Calculated properties

SrCo4B4 (space group P42/n), (310) surface by r²SCAN => E_surf 1.6 J m⁻²
Sb8Se3 (space group R-3m) by r2SCAN+rVV10 => bulk modulus K 38 GPa
(112)-oriented ordered Mg0.5Zn0.5Te surface (space group P-4m2) by r2SCAN+rVV10 => E_surf 0.4 J m⁻²
Cu2Al2Te3Se (space group C2) by r2SCAN+rVV10 => bulk modulus K 62 GPa
rock-salt ScSb by GGA-PBEsol => D_calc 5.67 g/cc, energy above the convex hull of competing phases -122 meV/atom, total DOS at the Fermi energy 0.19 per eV per atom
NiWO4 (space group P2/c) by r2SCAN+U => formation energy per atom -1.9 eV atom⁻¹; vs observed: formation enthalpy -1130 kJ/mol (298 K, Kubaschewski's thermochemical tables)
CuSiO3 (space group Pmma) by r2SCAN+U+rVV10 => bulk modulus K 64 GPa
PrCo2B2 (space group I4/mmm) by r²SCAN => shear modulus 96 GPa, elastic modulus 237 GPa
Ag2HgGeSe2S2 (space group C2) by r²SCAN => shear modulus 14 GPa, elastic modulus 39 GPa
(11-1)-oriented AgO surface (space group P2_1/c) by r²SCAN => E_surf 0.9 J m⁻²
BaSiO3 (space group P212121) by diffusion Monte Carlo on cohesion (with LDA's fixed nodes, against r2SCAN) => DMC correction to the cohesive energy -0.02 eV atom⁻¹
HfTi2C3 (space group Immm) by r²SCAN => shear modulus 187 GPa, elastic modulus 451 GPa
(131)-oriented Ti6C5 surface (space group C2/m) by r²SCAN => E_surf 2.0 J m⁻²
Co2Al5 (space group P6_3/mmc) by r2SCAN+DMFT at 600 K with a fixed double counting => share of the density of states projected onto magnetic ions at the poorer gap edge in dynamical mean-field theory (0 if there is no gap or a wide band sets it) 0.00 %
CsBO2 (space group R-3c) by r²SCAN => net magnetization 0.0 Bohr magnetons per atom
MnFe2B4 (space group Immm) by PBEsol+DMFT at 600 K with a fixed double counting, paramagnetic => DMFT spectral gap in the paramagnetic state 0.0 eV, effective mass enhancement from dynamical mean-field theory 3.45, electronic specific heat coefficient γ per formula unit from dynamical mean-field theory 88.3 mJ/(mol K²), largest equal-time local moment along one axis in DMFT 2.25 μ_B, maximum single-axis long-lived local moment of the paramagnetic phase from DMFT 1.29 μ_B
CdIn2SiAs4 (space group I-42m) by r²SCAN => D_calc 5.31 g/cc, energy above the convex hull of competing phases 5 meV/atom, cohesive energy (E_coh) 3.04 eV atom⁻¹
(0001)-oriented ScCrTeO6 surface (space group P-31c) by r²SCAN (remark: may be polar) => E_surf 1.9 J m⁻²
ScRuSi (space group P-62m), (10-10) surface by r²SCAN => WF 3.9 eV
double perovskite Sr2LuRuO6 by a study of an altermagnet's splitting in HSE06 (with r2SCAN's k-mesh correction) (remark: from a coarse k-mesh) => mean altermagnetic spin-splitting energy calculated with the HSE06 hybrid functional 0.017 eV
Na2AlBO4 (space group I-4) by r²SCAN => net magnetization 0.0 Bohr magnetons per atom
Mg8Pd (space group I4/mmm) by r²SCAN => net magnetization 0.0 Bohr magnetons per atom
GdCo2Ni2B (space group Cmm2) by r²SCAN => bulk modulus K 163 GPa
Ca2Pt2Ge (space group Fdd2) by r²SCAN => bulk modulus K 79 GPa
CsTe2S4 (space group P2_1/c) by r²SCAN => atomic volume 37 Å^3/atom
Sr3Al2As4 (space group C2/c) by r2SCAN+rVV10 => net magnetization 0.0 Bohr magnetons per atom
K3PO4 (space group Pnma) by G0W0@r2SCAN, before the exciton => computed fundamental gap from G0W0 without electron–hole interaction 7.41 eV
pyrochlore Bi2Zr2O7 by G0W0@r2SCAN (with r2SCAN's spin-orbit coupling added) => minimum vertical band gap from one-shot GW with spin-orbit coupling 3.71 eV, computed minimum direct gap minus fundamental gap from G0W0 with spin-orbit coupling 0.04 eV
R-Nb2O5 by HSE => computed bandgap energy 3.9 eV; vs observed: Nb2O5 (phase not stated): band gap 3.4 eV (approximate)
Sn5Se6 (space group C2/m) by r²SCAN => atomic volume 28 Å^3/atom
Ti2AsH (space group Cmcm) by r²SCAN => shear modulus 69 GPa, elastic modulus 179 GPa
Sc3Ir2 (space group P-3m1) by r²SCAN => iridium d-orbital partial density of states at the Fermi energy, N_d(E_F) 0.1081 per eV per Ir atom